Computed values

[LDA] RbCo₃O₆, (010)-oriented film, about 13 Å thick (on the ordered crystal's own axes): electronic density of states near the Fermi level (within about 0.2 eV) = 0.577 states/eV per atom, degree of spin polarisation around EF = -59.75 %, largest local magnetic moment (spin contribution) = 1.857 μB
[vdW-DF-cx] cubic yttrium oxide (space group Ia-3, no. 206), Pb-for-Y substitution (Pb(Y)) (site 1 of 2), 1 in 16 (remark: doubtful: it includes the strain energy of another functional's geometry): substitutional energy = 7.54 eV
[PBEsol] Engel's salt (KMgH₉C₂O₁₀): a = 5.258 Å, unit cell dimension b = 6.633 Å, unit-cell parameter c = 7.047 Å
[PBEsol] L12 Ni3Ge (space group Pm-3m), Co substituting for Ge, 1 in 8: substitutional energy = 2.00 eV
[PBEsol] potassium fluoride (space group Pm-3m, no. 221), Br-for-F substitution (Br(F)), 1 in 16: substitutional energy = 2.74 eV
[HSE06] Rb₂TiCl₄Br₂ (space group I4/mmm, no. 139), (101) facet, 11.7 Å film: valence band maximum below the vacuum level = 7.23 eV
[vdW-DF3-opt2] dimolybdenum carbide (space group P-31m, no. 162), Pb-for-Mo substitution (Pb(Mo)), 1 in 18 (remark: doubtful: it includes the strain energy of another functional's geometry): substitutional energy = 4.30 eV
[PET-OMat-S (machine-learned potential)] Ga₂Al₂PSb₃ (space group Pmm2, no. 25): E_form = -0.20 eV per atom
[r²SCAN] RbAgS₃ (space group C2/c, no. 15), (001) facet, 7.0 Å film: valence band maximum below the vacuum level = 4.76 eV
[WC] Ge₅Si₃ (space group Pm, no. 6): theoretical E_LUMO − E_HOMO = 0.191 eV
[r²SCAN] tin sesquisulfide, Sb-for-S substitution (Sb(S)) (2-fold site) in a sheet, 1 in 18 (remark: doubtful): work function φ = 4.98 eV
[PBEsol+DMFT] YRh₂As₂ (space group P4/nmm, no. 129), (100) facet, 4.2 Å film: largest paramagnetic-state d-shell local moment at long times = 0.113 μB, largest instantaneous d-electron local moment = 1.213 μB, quasiparticle mass enhancement factor m*/mb = 1.097
[MACE-MPA-0 (machine-learned potential)] Al₇P₆As (space group R3m, no. 160), neutral P vacancy (V(P)) (site 5 of 6), 56-atom cell, from the pure elements: E_form = 3.47 eV
[r²SCAN+D3(BJ)-ATM] VNbO₄ (space group I-4m2, no. 119), P-for-O substitution (P(O)) (next to 1 Nb and 2 V), 1 in 20 (remark: doubtful: the average over energy may be far from the value at the Fermi level itself, and can even change the other way): electronic density of states near the Fermi level (within about 0.4 eV) = 0.204 states/eV per atom
[MS-PBEl] Ir2PtNiAl4 (space group P4mm), (110) surface, 10.4 Å film (remark: doubtful: it includes the strain energy of another functional's geometry): specific surface energy = 1.91 J m-2
[HSEsol] MgCo2P2 (space group I4/mmm), Sr substituting for Mg, 1 in 5: electronic density of states near the Fermi level (within about 0.4 eV) = 0.274 states/eV per atom, degree of spin polarisation around EF = 17.94 %, net magnetic moment of the simulation cell (spin only) = 6.79 μB, largest local magnetic moment (spin contribution) = 0.823 μB
[PBEsol+SOC] Li₃CeSb₂ (space group P-3m1, no. 164), (10-10) facet, 15.7 Å film: largest local magnetic moment (spin contribution) = 0.852 μB, magnitude of the largest atomic orbital magnetic moment = 0.773 μB
[r²SCAN] AlBiS2 (space group R-3m), (11-20) surface, 8.7 Å film: average nearest-neighbor distance = 2.426 Å, film thickness t from the outermost nuclear positions = 7.319 Å, shortest interatomic contact = 2.259 Å
[HISS] AgP₂BiS₆ (space group P-1, no. 2), Se-for-S substitution (Se(S)) (site 2 of 6), 1 in 24: theoretical widest gap in the density of states around EF = 2.433 eV, theoretical E_LUMO − E_HOMO = 2.433 eV [measured: undoped AgP2BiS6 (P-1): band gap 1.7 eV (powder, 295 K, diffuse reflectance)]
[optB88-vdW+SOC] ScNi5 (space group P6/mmm), Al substituting for Ni (6-fold site), 10% Al (remark: doubtful): net magnetic moment of the simulation cell (spin only) = 0.229 μB
[mBEEF] MgP₂H₁₀O₁₀ (space group P-1, no. 2), Ge-for-P substitution (Ge(P)), 1 in 4: theoretical widest gap in the density of states around EF = 4.574 eV, theoretical E_LUMO − E_HOMO = 0.840 eV
[OFR2] Ti2Se3 (space group P-31c), neutral Ti vacancy (site 1 of 3), 40-atom cell, Ti-rich (remark: doubtful: it includes the strain energy of another functional's geometry): E_form = 2.53 eV
[PBEsol] CaAu₂GaGe (space group P4/nmm, no. 129), (100) facet, 4.3 Å film: specific surface energy = 0.82 J m-2
[TM] SrNi₂Ge (space group P6₃/mmc, no. 194), Cu-for-Ni substitution (Cu(Ni)), 1 in 16 (remark: doubtful: it includes the strain energy of another functional's geometry): substitutional energy = 0.21 eV